Simulation summary

formula	symmetry	case	method	remark	result	expt.
Hg8Pd20Ta11	Imm2	-	r2SCAN+rVV10	-	heat of formation -0.33 eV/atom	-
In5O5(OH)Cl4	P21/m	-	G0W0 with spin-orbit coupling	-	calculated energy gap 2.62 eV	-
RuNbTa2 (2 1 1) surface	Fm-3m	-	r²SCAN	-	vacuum work function 3.92 eV	-
ε1-Cu3Ge	Pmmn	(001) surface	r²SCAN	-	vacuum work function 4.63 eV	Cu3Ge (ε1, orthorhombic, Pmmn): work function 4.47 eV (film, epitaxial on c-plane sapphire, average, calibrated against HOPG, KPFM)
Cu2NiCaSr2 (0 1 0) surface	Cmcm	spin-paired calculation	r²SCAN	-	surface energy per unit area 0.37 J/m²	-
Pa3KO8	R-3m	-	HSE	-	calculated energy gap 4.62 eV	-
Ta2Sb3S4 (0 0 1) surface	P21/m	-	r2SCAN+D4	-	vacuum work function 5.98 eV	-
AlSi4C4N	R3m	-	r2SCAN+rVV10	-	net spin moment 0.00 Bohr magnetons per atom	-
La4SeSI4	R-3m	-	optB86b-vdW	-	heat of formation -1.78 eV/atom	-
HfBaSi3O9	P-6c2	-	an estimate of Ce³⁺'s light (PBEsol ΔSCF and a learned potential's force constants, scaled to measurement)	-	estimated photon energy of 5d → 4f emission from trivalent cerium 3.46 eV	-
Sr3Rb2Si4Te4O24	R-3	-	HSE	-	calculated energy gap 5.34 eV	-
WCuLiO4	R-3	-	r2SCAN+U	-	atomic volume 14.0 Å^3/atom	-
rhodium vanadate (RhVO4)	Cmcm	-	DD-r2SCANH with spin-orbit coupling	-	DD-r²SCANH direct–fundamental gap difference Eg,dir − Eg 0.22 eV	-
ilmenite-type zinc metagermanate (0001) surface	R-3	against: InP	HSE06, as a correction to r2SCAN+rVV10	-	HSE06-calculated ionization energy (IE) 7.52 eV; E_vac − EC (HSE06) 3.08 eV	-
HgCd2O3HCl	C2/m	-	r2SCAN+rVV10	-	net spin moment 0.00 Bohr magnetons per atom	-
MoONH	P3m1	-	the RPA on parting layers (on PBEsol's orbitals, with r2SCAN+rVV10's spacing and relaxation)	-	RPA interlayer binding energy 69.8 meV/Å^2	-
alpha-magnesium arsenide	-	-	HSE	-	calculated energy gap 2.04 eV	band gap 2.6 eV (cubic)
Mn8Ge	I4/mmm	-	r²SCAN	-	mass density 6.60 g cm⁻³; formation energy with respect to competing phases 31 meV per atom; cohesive energy (E_coh) 3.34 eV/atom; Fermi-level density of states 0.56 per eV per atom	-
Al16CuLi15O32	R-3m	-	r²SCAN	-	hole self-trapping energy 1.28 eV; hole polaron level depth (ε_pol − E_VBM) 2.53 eV	-
TaOI2	C2/m	-	rev-vdW-DF2	-	atomic volume 27.0 Å^3/atom	volume 26.61 Å³/atom (293 K, diffraction)
W4NaSi9P15	P-3m1	-	r2SCAN+rVV10	-	bulk modulus 47 GPa	-
AlIn3O6	R-3	-	HSE	-	net spin moment 0.00 Bohr magnetons per atom	-
La47MgNi15N	Cm	no spin	r²SCAN	-	mass density 6.42 g cm⁻³; cohesive energy (E_coh) 4.26 eV/atom; Fermi-level density of states 1.051 per eV per atom	-
Ni16Si7PoO32	Cm	-	r2SCAN+U	-	calculated energy gap 2.41 eV	-
potassium pentafluoroaluminate (K2AlF5)	P4/mmm	-	r²SCAN	-	atomic volume 16.1 Å^3/atom	volume 16.45 Å³/atom (diffraction)
La7PmBi7IO32	P2	-	r²SCAN	4f moments left out	net spin moment 0.00 Bohr magnetons per atom	-
Ni3Nb	Pmmn	-	r²SCAN	-	shear modulus of elasticity 84 GPa; Young's modulus of elasticity 225 GPa	-
rubidium hydroxide (RbOH)	Cmc21	-	HSE	-	calculated minimum direct band gap 5.32 eV; calculated band gap with SOC 5.32 eV	-
Tc3As7 (2 1 1) surface	Im-3m	-	r2SCAN+rVV10	-	vacuum work function 4.84 eV	-
Sr7Ge2Te3 (1 0 1) surface	C2/m	-	r2SCAN+rVV10	-	surface energy per unit area 0.51 J/m²	-
U4Zr5C9	C2/m	(310) surface	r²SCAN	-	vacuum work function 2.65 eV	-
copper metaphosphate (CuP2O6)	C2/c	-	r2SCAN+U+rVV10	-	bulk modulus 110 GPa	-